Crystal  Symmetry  Method  Result  experiment
B2 FeSi  -  PBE  calculated energy band gap 0.0 eV  FeSi (B20 cubic chiral, P213): band gap 0.06 eV (single crystal, electrical resistivity)
Rb2AgTaS4  Fddd  r2SCANh  calculated minimum direct band gap 3.50 eV; calculated E_gap with SO coupling 3.48 eV; theoretical density 4.03 g/cm³  -
CdNa2Ge  P63/mmc, hexagonal  r2SCAN  total magnetic moment per atom 0.0 Bohr magnetons per atom  -
Ir2Lu3Ge3  Cmcm, orthorhombic  r2SCAN  ΔEf -1.0 eV/atom  -
AuRbS  P21/m, monoclinic  r2SCAN+rVV10  B0 14 GPa  -
double perovskite NbInBa2O6  -  r2SCANh  calculated energy band gap 4.9 eV  -
scheelite-type HfGeO4  -  HSE06  total magnetic moment per atom 0.0 Bohr magnetons per atom  -
Th2Bi  P4/nmm  r2SCAN  volume per atom 32 Å3/atom  -